At the r²SCAN level, Pb4Cu3OsO12 (R3) shows a density of 9.27 g/cm³, an energy above competing phases of 87 meV/atom, a cohesive energy of 4.19 eV/atom and a states at Fermi level of 0.23 per eV per atom.
As measured, ZrF4 (monoclinic, C2/c) has a formation enthalpy of -1911.3 kJ/mol (298 K). At the r²SCAN level, ZrF4 (I4_1/amd) (no spin) shows an energy of formation of -4.00 eV per atom.
According to r²SCAN, UPtAs (P-3m1) has an energy above competing phases of -17 meV/atom and a states at Fermi level of 0.62 per eV per atom.
At the r2SCAN+U level, Co8O9 (P-31m) shows an energy of formation of -1.15 eV per atom.
At the r²SCAN level, Ta3B3C (Cmcm) shows a net moment of 0.00 μB per atom.
At the r²SCAN level, BeCN2 (I-4m2) shows an electronic permittivity by r2SCAN of 3.51.
Experimentally, SnCl2 (Pnma) has a volume of 26.49 Å³/atom (diffraction). According to r2SCAN+rVV10, SnCl2 (Pmn21) has a volume of 28.5 Å³ per atom.
Measurements on GaO(OH) (α, Pnma) find an optical gap of 5.27 eV (direct allowed transition, sol-gel dip-coated film on quartz, UV-VIS absorption). According to DD-r2SCANH with spin-orbit coupling, diaspore-type GaO(OH) has a calculated band gap of 7.10 eV.
According to r²SCAN, KPt3B2 (P6/mmm) has a volume of 14.6 Å³ per atom.
At the r²SCAN level, NaLaTa2O7 (I-4m2) shows a volume of 14.7 Å³ per atom.
At the r²SCAN level, L21 AgAuZn2(100) surface shows a surface energy of 1.01 J/m².
According to r²SCAN, CsInBr2 (C2/c) has a density of 4.00 g/cm³, an energy above competing phases of 31 meV/atom and a cohesive energy of 2.82 eV/atom.
At the G₀W₀@r2SCAN level, LiClO4·H2O (P1) shows a calculated excess of the least direct gap over the band gap by G0W0, before the exciton of 0.32 eV.
According to PBE, Li2BaSn (Pmmn) has a calculated band gap of 0.00 eV.
According to a learned potential, on a structure that the potential relaxed and DFT didn't, GdAgAu6 (Fm-3m) has a volume by a learned potential, on a structure that it relaxed and DFT didn't of 18.04 Å³ per atom, a formation energy by a learned potential, on a structure that it relaxed and DFT didn't of -0.216 eV per atom and an energy above rivals by a learned potential, on a structure that it relaxed and DFT didn't of 126 meV per atom.
At the r²SCAN level, ZnAl2Sb2Te (Imm2) shows an electronic permittivity by r2SCAN of 9.48.
In experiments on Rb4SnO4 (P-1), the volume is 22.45 Å³/atom (293 K, diffraction). According to PBE, Rb4SnO4 (P-1) has a volume of 23.7 Å³ per atom.
According to r²SCAN, RhVO4 (P-42_1m) has a density of 5.99 g/cm³, an energy above competing phases of -26 meV/atom and a cohesive energy of 5.42 eV/atom.
According to r²SCAN, CaCd(CO3)2 (R-3) has a net moment of 0.00 μB per atom.
At the r2SCAN+U fit to orders, Monte Carlo level, Fe2ScF9 (P-3m1) shows a Néel temperature by the fit to orders of 160 K.
At the r2SCAN+rVV10 level, K2Co2O5 (C2/m) shows a calculated band gap of 1.31 eV.
At the r²SCAN level, Mg2NBr (P-3m1) shows a net moment of 0.00 μB per atom.
At the r²SCAN level, Zr3Tl(211) surface (Pm-3n) shows a surface energy of 1.64 J/m².
At the r2SCAN+rVV10 level, CsNbBr3 (P-6m2) shows a volume of 31.3 Å³ per atom.